DFT results

alpha-cristobalite-like CO2 by PBE → atomic volume 8 Å^3/atom; vs measured: CO2 (Pa-3): volume = 14.82 Å³/atom (150 K, diffraction)
Ta2Co3Ag [R-3m] by PBE → formation energy per atom 0.1 eV atom⁻¹
Ni3PdSi2Sn2 [Pm], (001)-plane biaxial strain: -1.5%, cell clamped out of plane by PBEsol → ⟨dNN⟩ 2.341 Å, min. Si–1NN distance 2.238 Å, longest Si bond length in the first coordination shell 2.465 Å
Fe4MgNiO8 [R3m], (0001)-plane biaxial strain: -2.4%, cell clamped out of plane by r²SCAN (remark: not the ground state) → ⟨dNN⟩ 1.922 Å, min. O–1NN distance 1.881 Å, longest O bond length in the first coordination shell 2.044 Å
ordered Sc0.5Ga0.5N [P3m1] by PBEsol → lattice parameter along the a axis 3.359 Å, length of lattice vector c 5.235 Å, ρ 4.633 g/cm^3, ⟨dNN⟩ 1.984 Å
AuBi3 [P4/mmm], P = 4 GPa by PBE → computed VBM–CBM gap 0.0 eV
MoReS8W2 [Imm2], uniaxial strain ε = -3.6% along [100] by GFN1-xTB (tight binding) (remark: doubtful: it relaxed to a cell whose proportions differ from the given one's by over 8%) → atomic volume 17 Å^3/atom
ordered YSc0.5In0.5N2 [R-3m], (10-10)-plane biaxial strain: +3% by PBE (remark: doubtful) → CBM effective mass 0.46 m_e
Li4YTaO6 [C2] by r²SCAN → computed VBM–CBM gap 4.5 eV
NaLiTaNbO6 [C2], -1% uniaxial strain along [001] by PBE → hole eff. mass (directional harmonic avg.) 1.944 m_e, E(ε) − E(0) 0.553 meV/atom, axial stress under uniaxial loading (tensile positive) -0.980 GPa
2H-SZn by Stillinger-Weber (force field) (remark: without LO-TO splitting) → highest-frequency Γ mode without LO–TO splitting 474 cm^-1; vs measured: SZn (F-43m): highest zone-centre phonon = 276.9 cm⁻¹ (inelastic neutron scattering at room temperature)
CrTaC2 [R-3m], no spin by LDA (remark: doubtful) → average DOS within approximately ±0.4 eV of the Fermi level 0.741 states/eV per atom
ordered W0.5Mo0.5PI [Pmc21] by LDA → average DOS within approximately ±0.4 eV of the Fermi level 0.596 states/eV per atom
zinc-blende TeZn, uniaxial strain ε = +1.5% along [110] by r²SCAN → computed VBM–CBM gap 1.8 eV; vs measured: unstrained TeZn (zinc blende, F-43m): band gap = 2.25 eV
O8SiWY2 [I-4] by PBEsol → formation energy per atom -3.1 eV atom⁻¹
MoN [P63/mmc], uniaxial strain ε = -1.5% along [0001] by PBE → lattice parameter along the a axis 2.872 Å, length of lattice vector c 11.24 Å, ρ 9.098 g/cm^3, ⟨dNN⟩ 2.159 Å, min. N–1NN distance 2.144 Å, longest N bond length in the first coordination shell 2.203 Å; vs measured: unstrained MoN (hexagonal): density = 9.2 g/cm³ (298 K)